NiAl4Ga (P4/mmm) was studied in PET-OMat-S (machine-learned potential), where its shear modulus (Hill average) equals 46.54 GPa, its Young's modulus (Hill average) equals 118.3 GPa, its elastic constant C11 equals 155.7 GPa, its elastic constant C12 equals 51.18 GPa, its elastic constant C13 equals 59.50 GPa and its elastic constant C33 equals 124.1 GPa. Within LDA, lanthanum titanium phosphide (LaTiP2) (#166) (fixed LaScP2 cell) is found to have a density of states within about 0.2 eV of the Fermi level of 0.706 states/eV per atom and a mean Fermi velocity of 3.210 10⁵ m/s. IrTaO4 (I41md) was studied in r²SCAN (remark: without LO-TO splitting), where its highest zone-center phonon equals 842 cm-1. Within r²SCAN, MgSc2SiO6 (#148) is found to have a lowest optical phonon at the zone centre (negative if imaginary) of 215.5 cm⁻¹, a mean electronic relative permittivity of 3.959, a long-wavelength refractive index (mean over directions) of 1.990 and a birefringence (extraordinary less ordinary index) of -0.086. MgAg3 (Pmmm) was studied in GGA-PBEsol, where its volume equals 17 Å³/atom. Measurements on MgAg3 (Pm-3m) find a volume of 17.34 Å³/atom (diffraction). LiMg2NTe (#123) was studied in PET-OMAD-S (machine-learned potential), where its bulk modulus equals 70 GPa. SiGe3O8 (#1) was studied in r²SCAN+D3(BJ)-ATM, where its mean electronic relative permittivity equals 2.476 and its long-wavelength refractive index (mean over directions) equals 1.574. Within GGA-PBEsol, cesium gold fluoride (CsAuF4) (#71) is found to have a mean electronic relative permittivity of 2.594 and a long-wavelength refractive index (mean over directions) of 1.611. Within GGA-PBEsol, Sr2ZrMnO6 (Fm-3m) (remark: not the ground state) is found to have a largest spin moment on one atom of 2.459 μB. Within GGA-PBEsol, silver copper scandium selenide (AgCuSc2Se4) (#121) (uniaxially strained by +1.5% along [001], zero transverse strain) (remark: without LO-TO splitting) is found to have a highest zone-center phonon of 267 cm-1. Within MACE-MPA-0 (machine-learned potential), CaYPd4Zn2 intermetallic (#187) is found to have an elastic constant C44 of 27.80 GPa, a Poisson's ratio (Hill average) of 0.306, a longitudinal speed of sound in a polycrystal of 3.799 km/s, a transverse speed of sound in a polycrystal of 2.007 km/s and an elastic Debye temperature of 248.5 K. Rb3AlGa2O6 (C2/m) was studied in HSE, where its volume equals 13 Å³/atom. ZrCoSi2 (R-3m) was studied in MS2, where its density of states within about 0.2 eV of the Fermi level equals 0.525 states/eV per atom and its mean Fermi velocity equals 4.417 10⁵ m/s. Within PET-OMat-S (machine-learned potential), InGaAl2N4 (I-42m) (+1.2% biaxial strain in the (001) plane) is found to have an energy relative to the unstrained cell of 2.564 meV/atom and a mean in-plane stress, positive in tension of 2.799 GPa. Within SevenNet-l3i5 (machine-learned potential), Heusler TiFe2Sn (Fm-3m) is found to have a formation energy of -0.3 eV/atom. Within GGA-PBEsol, Mg2Zn3S4Te (R3m) (+1.5% biaxial strain in the (0001) plane) (remark: without LO-TO splitting) is found to have a highest zone-center phonon of 389 cm-1.